Compound; Symmetry; Functional; Result; lab value
TaW2Mo; Pmmm; DFT-PBE; ΔE_f -0.1 eV per atom; -
zincblende HgS; -; DFT-PBE; V/N 27 Å³ per atom; volume 25.05 Å³/atom (diffraction)